{"compound": "pyrochlore Y2Hf2O7", "space_group": "Fd-3m", "method": "PBEsol", "cell length a [angstrom]": 10.39, "crystallographic density D_x [g/cc]": 7.668, "mean distance to the closest neighbouring atom [angstrom]": 2.108, "shortest O–neighbor distance in the first coordination shell [angstrom]": 2.055, "longest O bond length in the first coordination shell [angstrom]": 2.249}
{"compound": "ZrPtGe", "space_group": "F-43m", "method": "SCAN", "orientationally averaged effective hole mass (harmonic average) [mₑ]": 0.360, "isotropic shear modulus μ (Hill approximation) [GPa]": 79.18, "aggregate Young's modulus Y (VRH) [GPa]": 205.8, "C11 [GPa]": 259.3, "C12 [GPa]": 126.9}
{"compound": "Na3SbS4", "space_group": "I-43m", "system": "at a pressure of 2 GPa", "method": "r2SCAN", "cell length a [angstrom]": 6.999, "crystallographic density D_x [g/cc]": 3.090, "mean distance to the closest neighbouring atom [angstrom]": 2.541, "shortest S–neighbor distance in the first coordination shell [angstrom]": 2.340, "longest S bond length in the first coordination shell [angstrom]": 2.340, "(V − V_0)/V_0 [%]": -6.785, "experiment": "Na3SbS4 (I-43m) at ambient pressure: a = 7.191 Å (powder XRD)"}
{"compound": "CdHgSe2", "space_group": "P3m1", "system": "under uniaxial strain of +1.2% in the [1-100] direction", "method": "PBE", "remark": "without LO-TO splitting", "maximum zone-center phonon frequency (no LO-TO splitting) [cm⁻¹]": 168}